Simulation summary

Compound  Symmetry  System  Theory  Atomic volume [Å^3/atom]  observed
zinc-blende AlAs  F4̄3m  -0.75% isotropic strain within the (110) plane  r²SCAN+D3(BJ)  22.3  unstrained AlAs (F-43m): volume = 22.67 Å³/atom (diffraction)